{"formula": "Cd3S2Se", "sg": "Fdd2", "case": "(010) surface, 18.8 Å film", "xc": "r²SCAN+D3(BJ)", "EA [eV]": 4.50}
{"formula": "BiAuLa", "sg": "P63/mmc, No. 194", "xc": "HSEsol", "computed energy of the lowest unoccupied state relative to the highest occupied state [eV]": 0.000}
{"formula": "CoSc2SiGe", "sg": "C2/m, No. 12", "xc": "GAM", "remark": "doubtful: it includes the strain energy of another functional's geometry", "heat of formation [eV/atom]": -0.65}
{"formula": "CsRb3Cd4O2Se4", "sg": "P1", "xc": "DFT (r2SCAN)", "harmonic mean of the directional hole effective masses [mₑ]": 0.697, "mixing energy relative to Cs2Cd2OSe2 and Rb2Cd2OSe2 in the C2/m structure [meV/atom]": 2.769}
{"formula": "Al6PtSr", "sg": "P4/mmm, No. 123", "case": "neutral aluminum monovacancy (VAl) (5-fold site), pure-element reservoirs, 32-atom supercell", "xc": "DFT-PBEsol", "remark": "doubtful", "formation enthalpy [eV]": 1.22}
{"formula": "Mn4C", "sg": "Pm-3m, No. 221", "case": "phosphorus replacing carbon (PC), substitution level 1/7", "xc": "DFT (r2SCAN)", "D(E) averaged from about 0.4 eV below to about 0.4 eV above E_F [states/eV per atom]": 0.762, "DOS spin polarization near E_F [%]": -37.55, "total magnetic moment per cell [μB]": 98.26, "largest on-site spin moment [μB]": 4.167}
{"formula": "AlIn2AsSb2", "sg": "I-4m2, No. 119", "case": "(100) surface plane, film 8.8 angstroms in thickness", "xc": "hybrid DFT (HSE06)", "computed E_gap [eV]": 1.35}
{"formula": "Rh5PdSe8", "sg": "I-4m2", "case": "neutral Se-on-Rh antisite (6-fold site), 28-atom cell", "xc": "DFT-PBEsol", "D(E) averaged from about 0.4 eV below to about 0.4 eV above E_F [states/eV per atom]": 0.491}
{"formula": "C40 TaGe2", "sg": "P6422", "case": "(0001) surface, 4.5 Å film", "xc": "DFT (r2SCAN)", "E_surf [J/m²]": 1.68}
{"formula": "ordered CaSe0.8Te0.2", "sg": "I4/m, No. 87", "case": "neutral interstitial hydrogen (H_i), pure-element reservoirs, 30-atom supercell", "xc": "DFT (r2SCAN)", "formation enthalpy [eV]": 1.96}
{"formula": "Sc2I3", "sg": "C2/m, No. 12", "xc": "DFT (LDA)", "remark": "doubtful: it includes the strain energy of another functional's geometry", "heat of formation [eV/atom]": -1.33}
{"formula": "MoTaN", "sg": "Cm, No. 8", "xc": "PET-OMAD-S (machine-learned potential)", "volume per atom [Å^3/atom]": 12.4, "measured": "MoTaN (P4/nmm): volume 12.34 Å³/atom (diffraction)"}
{"formula": "ScRbGeBr6", "sg": "P312, No. 149", "case": "(11-20) surface plane, film 7.0 angstroms in thickness", "xc": "DFT-PBEsol", "⟨d_NN⟩ [angstrom]": 2.616, "distance between the top and bottom atomic planes of the slab [angstrom]": 6.248, "shortest interatomic distance [angstrom]": 2.440}
{"formula": "orthorhombic CsMnO4", "sg": "Pnma", "case": "(001) surface, 11.9 Å film", "xc": "hybrid DFT (HSE06)", "E_surf [J/m²]": 0.08}
{"formula": "BaRu2AsP", "sg": "I4mm", "case": "neutral As vacancy, 25-atom cell", "xc": "HSE12s", "D(E) averaged from about 0.4 eV below to about 0.4 eV above E_F [states/eV per atom]": 0.392}
{"formula": "ordered Cd0.5Zn0.5S", "sg": "I-42d, No. 122", "xc": "DFT (LDA)", "computed E_gap [eV]": 1.41}
{"formula": "Zr2ScN3", "case": "(10-10) surface slab, t_film ≈ 11 Å, surface ∥ parent {211}_cubic, outermost N → O", "xc": "DFT-PBEsol", "D(E) averaged from about 0.2 eV below to about 0.2 eV above E_F [states/eV per atom]": 0.365}
{"formula": "ZnCd4S5", "sg": "I-4", "xc": "hybrid DFT (HSE06)", "volume per atom [Å^3/atom]": 24.3}
{"formula": "benitoite-type BaSi4O9", "case": "copper replacing silicon (CuSi) (6-fold site), substitution level 1/8", "xc": "r²SCAN+rVV10", "computed largest spacing between adjacent energy levels near the Fermi level [eV]": 3.877, "computed energy of the lowest unoccupied state relative to the highest occupied state [eV]": 0.000}
{"formula": "L10 PtNi", "sg": "P4/mmm, No. 123", "case": "cadmium replacing platinum (CdPt), 25% Cd-doped", "xc": "MS-B86bl", "remark": "doubtful", "D(E) averaged from about 0.4 eV below to about 0.4 eV above E_F [states/eV per atom]": 0.863, "DOS spin polarization near E_F [%]": -28.55, "total magnetic moment per cell [μB]": 3.201, "largest on-site spin moment [μB]": 0.692}
{"formula": "delta-WN", "xc": "DFT (LDA)", "D(E) averaged from about 0.4 eV below to about 0.4 eV above E_F [states/eV per atom]": 0.512}
{"formula": "Al2Ni3Co3Nb4", "sg": "Pm, No. 6", "xc": "DFT-PBEsol", "polycrystalline shear wave velocity [km s⁻¹]": 3.492, "Debye temperature from elastic constants [K]": 494.1}
{"formula": "ZnNiRuSc", "sg": "F-43m, No. 216", "case": "lanthanum replacing scandium (LaSc), substitution level 1/8", "xc": "r²SCAN+SOC", "remark": "doubtful: it includes the strain energy of another functional's geometry", "substitution energy [eV]": 1.60}
{"formula": "Co2Mn3O8", "sg": "C2/m", "case": "neutral Mn vacancy (site 1 of 2), 26-atom cell", "xc": "HLE16", "total magnetic moment per cell [μB]": 0.997, "largest on-site spin moment [μB]": 3.588}
{"formula": "Sn3ZnPt4Ca2", "sg": "C222, No. 21", "xc": "BEEF-vdW", "D(E) averaged from about 0.4 eV below to about 0.4 eV above E_F [states/eV per atom]": 0.507}
{"formula": "alpha-Mg3N2", "case": "palladium replacing magnesium (PdMg), substitution level 1/24", "xc": "DSH", "computed largest spacing between adjacent energy levels near the Fermi level [eV]": 2.259, "computed energy of the lowest unoccupied state relative to the highest occupied state [eV]": 2.259, "measured": "undoped Mg3N2 (anti-bixbyite, Ia-3): band gap 2.8 eV"}
{"formula": "La3Pd6Zn2Al", "sg": "P-3m1", "case": "(10-10) surface, 9.8 Å film", "xc": "DFT-PBEsol", "D(E) averaged from about 0.2 eV below to about 0.2 eV above E_F [states/eV per atom]": 0.569}
{"formula": "InGaZnO4", "sg": "Cmcm", "case": "Si substituting for Ga, 1 in 4", "xc": "DFT (r2SCAN)", "cell length a [angstrom]": 5.823, "lattice constant b [angstrom]": 8.953, "c-axis length [angstrom]": 6.414, "average distance from the impurity site to the 4 nearest atoms [angstrom]": 1.659, "atomic volume change ΔΩ/Ω_0 [%]": 0.287}
{"formula": "VTi7C4", "sg": "R3m, No. 160", "xc": "DFT-PBEsol", "C33 [GPa]": 292.4, "C44 [GPa]": 56.93, "ν (Hill average)": 0.291}
{"formula": "Sn2Cu", "sg": "Pnma, No. 62", "case": "(001) surface plane, film 17.6 angstroms in thickness", "xc": "SG4", "D(E) averaged from about 0.2 eV below to about 0.2 eV above E_F [states/eV per atom]": 0.405}
{"formula": "Al3GaInP5", "sg": "R3m, No. 160", "case": "(11-20) surface plane, film 7.8 angstroms in thickness", "xc": "DFT (r2SCAN)", "EA [eV]": 4.12}
{"formula": "Cd2HgSeTe2", "sg": "P3m1", "case": "neutral Hg vacancy (site 1 of 2), 36-atom cell, from the pure elements", "xc": "MACE-MPA-0 (machine-learned potential)", "formation enthalpy [eV]": 0.99}